GLLB-SC gives alpha-lead fluoride (Pnma) a calculated band gap of 6.96 eV. As measured, PbF2 (phase not stated) has a band gap of 5.8 eV (300 K). r²SCAN gives Ga₂PAs (P3m1) (P3m1 order with 17% unlike pairs) a unit-cell edge length a of 3.930 Å, a c of 19.25 Å, a calculated density of 4.747 g/cm³ and a mean nearest-neighbor separation of 2.390 Å. DFT-LDA gives cubic potassium tantalate an atomic volume of 12.4 Å3/atom. Measurements on it find a volume of 12.69 Å³/atom (298 K, diffraction). GGA-PBEsol gives Ba₂LaAg₅S₆ (C2/m) (-1.2% biaxial strain in the (001) plane) a unit-cell edge length a of 13.61 Å, a lattice parameter b of 4.174 Å, a c of 11.14 Å, a calculated density of 6.025 g/cm³, a mean nearest-neighbor separation of 2.604 Å and a smallest first-neighbour distance of silver of 2.371 Å. Experiment gives Ba2LaAg5S6 (C2/m) a = 13.909, b = 4.229, c = 11.213 Å (single crystal, 115 K, single-crystal X-ray diffraction, on the paper's own axes). MACE-MPA-0 (machine-learned potential) gives an isolated sheet of PbBi₂Te₄ a lowest zone-center optical phonon frequency (negative if imaginary) of 24.93 cm^-1. GGA-PBE predicts that CsKPb₂I₆ (P4/mmm) has a ΔH_f of -1.12 eV per atom. GGA-PBE predicts that HfTiN₂ (P4/mmm) has a density of states N(E) averaged over approximately E_F ± 0.2 eV of 0.417 states/eV per atom and a Fermi-surface average of v_F of 7.270 10⁵ m/s. GGA-PBEsol gives Zn₄SSeTe₂ (Pm) an atomic volume of 24.3 Å3/atom. PBEsol+D3(BJ) gives diaspore (HAlO₂) a ΔH_f of -2.42 eV per atom. When it is measured, the formation enthalpy is -999.4 kJ/mol (diaspore, 298.15 K). GGA-PBE predicts that rock-salt yttrium phosphide (Fm-3m) has a density of states N(E) averaged over approximately E_F ± 0.2 eV of 0.105 states/eV per atom, a shear modulus (VRH average) of 59.60 GPa, a Hill-averaged Young's modulus of 145.3 GPa, a c11 of 201.6 GPa, a c12 of 28.63 GPa and a c44 of 46.27 GPa. LDA+SOC predicts that AlNbRu₆ (P4/mmm) has a calculated band gap of 0.00 eV. GGA-PBEsol predicts that hcp magnesium (+2.25% uniaxial strain along [11-20]) has a unit-cell edge length a of 3.152 Å, a c of 5.126 Å, a calculated density of 1.793 g/cm³, a mean nearest-neighbor separation of 3.150 Å, a smallest first-neighbour distance of magnesium of 3.150 Å and a longest center-to-vertex distance in the Mg coordination polyhedron of 3.252 Å. Experimentally, unstrained Mg (HCP, P63/mmc) has a density of 1.74 g/cm³ (298 K). Experimentally, unstrained Mg (hcp, P63/mmc) has a = 3.209, c = 5.213 Å (293 K).